Computed values

In the lab, Ba3PbO (Pm-3m) shows a = 5.489 Å (single crystal, 295 K, single-crystal X-ray diffraction). r2SCAN predicts that inverse perovskite Ba₃PbO has a unit-cell parameter a of 5.486 angstrom.
r2SCAN gives the (001) surface of Au3Ag2In [P2/m] (19.2 Å film) a near-Fermi-level density of states (DOS, window half-width ≈ 0.2 eV) of 0.283 states/eV per atom.